Task: estimate the r2SCAN meta-GGA result for SrTaP2O8 in C2/m (-1% biaxial strain in the (001) plane).
Answer: calculated bandgap energy 0.0 eV

Task: estimate the DFT (PBEsol) result for InGa2P2As in I-4m2 (at 1.5 GPa) (remark: without LO-TO splitting).
Answer: highest-frequency Γ mode without LO–TO splitting 355 cm-1

Q: What does HSE06 hybrid DFT give for cubic Li₃SbS₄ in P4̄3m?
A: The calculated direct gap Eg,dir is 2.466 eV.

Q: What does r2SCAN meta-GGA give for Ti2TaPd3Ge3 in Amm2 (remark: doubtful)?
A: The resistivity ρ at 300 K is 82 μΩ cm.

Task: estimate the GAM result for chalcopyrite ZnSnSb₂ ((110) biaxial strain, ε∥ = +1.5%, ε⊥ = 0) (remark: without LO-TO splitting).
Answer: highest-frequency Γ mode without LO–TO splitting 162 cm-1

Task: estimate the BEEF-vdW result for hexagonal HfWSe₂Te₂ in P6̄m2.
Answer: D(E) averaged from about 0.2 eV below to about 0.2 eV above EF 0.410 states/eV per atom

Task: estimate the WC result for tetragonal Ca₄BiSeSI in I4̄m2 (remark: doubtful).
Answer: directionally averaged hole effective mass (harmonic mean) 0.378 m0

Task: estimate the HISS+SOC result for tetragonal Ba₂SbZnN in P4/mmm.
Answer: cell volume per atom 28 Å^3/atom

Q: What does PBEsol+SOC give for orthorhombic Co₄CuAgAl₂ in Cmmm (+3% (001) biaxial strain)?
A: The D(E) averaged from about 0.2 eV below to about 0.2 eV above EF is 1.470 states/eV per atom, the highest spin magnetic moment among all atomic sites is 1.198 μ_B and the highest atom-resolved orbital moment mL in absolute value is 0.109 μ_B.

Task: estimate the HSE06 hybrid DFT result for 3C-SiC in F4̄3m.
Answer: calculated bandgap energy 2.3 eV
In experiments on it, the band gap is 2.2 eV (β (cubic, diamond-type)).

Q: What does mBEEF give for B3 ZnO (uniaxial strain ∥ [001]: +2.4%)?
A: The cell volume per atom is 12 Å^3/atom.
In the lab, unstrained ZnO (P63mc) shows a volume of 11.90 Å³/atom (298 K, diffraction).

Q: What does WC give for In4PAs3 in I-42m?
A: The calculated bandgap energy is 0.0 eV.

Q: What does DFT (PBEsol) give for trigonal In₄Bi in P3̄m1 (under uniaxial strain of +1.6% in the [11̄00] direction, other dimensions fixed)?
A: The lowest optical phonon frequency at Γ (imaginary shown as negative) is 19.91 cm-1.

Task: estimate the r2SCAN meta-GGA result for monoclinic WAs₂ in C2/m (+2.4% (010) biaxial strain).
Answer: lattice parameter along the a axis 9.290 Å, unit-cell edge length b 3.294 Å, c-axis lattice parameter 7.900 Å, mass density 10.53 g/cm³, nearest-neighbor distance averaged over all atoms 2.574 Å and shortest bond length from As to its first coordination sphere 2.497 Å
Measurements on WAs2 (C2/m) find a = 9.079, b = 3.318, c = 7.692 Å (on the paper's own axes).

Q: What does DFT (PBEsol) give for trigonal Mg₂Be₂SSe₃ in P3m1?
A: The directionally averaged hole effective mass (harmonic mean) is 0.560 m0, the shear modulus (VRH average) is 21.23 GPa, the Young's modulus (Voigt–Reuss–Hill average) is 57.12 GPa, the elastic constant C11 is 94.87 GPa and the elastic constant C12 is 41.81 GPa.

Task: estimate the DFT (PBEsol) result for tetragonal RhIn₂ in I4/mcm.
Answer: lowest optical phonon frequency at Γ (imaginary shown as negative) 71.37 cm-1, phonon resistivity ρph perpendicular to c at T = 300 K 10.81 μΩ cm, e-ph resistivity at 300 K (I ∥ c) 22.75 μΩ cm, electron-phonon interaction constant lambda 0.571 and electronic MFP λe (T = 300 K) 8.514 nm

Task: estimate the r2SCAN meta-GGA result for tetragonal BaZrIr in P4/nmm.
Answer: cell volume per atom 28 Å^3/atom

Task: estimate the N12 result for Al2BAs3 in P3m1.
Answer: cell volume per atom 19 Å^3/atom

Task: estimate the N12 result for tetragonal MgAl₂GeN₄ in I4̄2m (remark: without LO-TO splitting).
Answer: highest-frequency Γ mode without LO–TO splitting 733 cm-1

Q: What does r2SCAN meta-GGA give for orthorhombic InAl₃AsP₃ in Amm2 (remark: without LO-TO splitting)?
A: The highest-frequency Γ mode without LO–TO splitting is 416 cm-1.

Task: estimate the optB86b-vdW result for trigonal In₂AlAsSb₂ in P3m1 (remark: doubtful: it includes the strain energy of another functional's geometry).
Answer: formation enthalpy -0.1 eV/atom

Q: What does DD-PBE0 give for cubic MgSiF₆ in Fm3̄m?
A: The calculated bandgap energy is 14.4 eV.

Task: estimate the vdW-DF3-opt2 result for monoclinic Ca₂O₂BrCl₂ in C2/m.
Answer: cell volume per atom 21 Å^3/atom

Q: What does HSE06 hybrid DFT give for hexagonal ScPd₂Zn₃ in P6/mmm?
A: The calculated bandgap energy is 0.0 eV.